Calculated properties

At the DFT (PBEsol) level, a freestanding sheet of lead(II) oxide (PbO) shows an a of 3.969 Å, a mean distance to the closest neighbouring atom of 2.318 Å, a distance between the outermost atomic planes of 2.397 Å, a min. O–1NN distance of 2.318 Å and a d_max from O to its first coordination shell of 2.318 Å.
At the DFT (PBE) level, EuNi2Ge2 in No. 139 shows an a of 4.135 Å, a c lattice constant of 10.06 Å, a crystallographic density D_x of 8.008 g cm⁻³, a mean distance to the closest neighbouring atom of 2.545 Å, a min. Eu–1NN distance of 3.217 Å and a d_max from Eu to its first coordination shell of 3.255 Å. When EuNi2Ge2 (I4/mmm) is measured, a = 4.144, c = 10.15 Å (ThCr2Si2-type tetragonal, 300 K, quoted from earlier experiment).
According to DFT (PBEsol), InGaN2 in No. 156 has an a of 3.354 Å, a c lattice constant of 5.501 Å, a crystallographic density D_x of 6.587 g cm⁻³, a mean distance to the closest neighbouring atom of 1.993 Å, a min. Ga–1NN distance of 1.923 Å and a d_max from Ga to its first coordination shell of 2.024 Å.
At the PBE+U level, PtV2Nb2O9 in Cmc21 shows an a of 23.75 Å, a cell parameter along the b axis of 5.049 Å and a c lattice constant of 5.426 Å.